Simulation summary

tetragonal Fe5B2Si (I4/mcm), 3 GPa / GGA-PBEsol / magnetic moment 0.98 μB/atom; vs experiment: Fe5B2Si (tetragonal Cr5B3-type, I4/mcm) at ambient pressure: saturation moment per atom = 1.169 μB (powder, 10 K, M(H) magnetisation)
cubic V6GeGa (Pm-3), 6 GPa / GGA-PBEsol / average DOS within approximately ±0.2 eV of the Fermi level 1.631 states/eV per atom / degree of spin polarisation around EF -6.54 % / largest on-site spin moment 0.154 μ_B
orthorhombic CuIrNiAl (Pmmm) / MS-B86bl / average DOS within approximately ±0.2 eV of the Fermi level 0.430 states/eV per atom / average vF 3.910 10⁵ m/s
hexagonal NpI3 (P6_3/m) / HSE06+SOC (remark: not the ground state) / magnetic moment 0.92 μB/atom
monoclinic Te2I (C2/m) / PET-OMat-S+D3(BJ) (machine-learned potential) (remark: without LO-TO splitting) / highest optical phonon frequency at Γ 172 cm-1
rhombohedral IrCo4Ni2 (R3m), -3% biaxial strain in (0001), no Poisson relaxation / BEEF-vdW / average DOS within approximately ±0.2 eV of the Fermi level 1.113 states/eV per atom / degree of spin polarisation around EF -47.71 % / largest on-site spin moment 1.678 μ_B
monoclinic C16H8Br2P2O2 (P2_1/c) / r2SCAN+D3(BJ) (remark: doubtful: the cells may differ in a second way, such as a distortion that only some of them made, so their differences needn't come from the stated change; without LO-TO splitting) / highest optical phonon frequency at Γ 3535 cm-1
TlGaCl6 (C2) / DD-r2SCANH / onset of the high-absorption region (α ≥ 10/μm) 5.140 eV / optical reflectance for 589 nm light 9.175 % / refractive index at 589 nm 1.869 / imaginary part of the refractive index at 589 nm 0.000 / refractive index at 193 nm 2.109 / imaginary part of the refractive index at 193 nm 0.485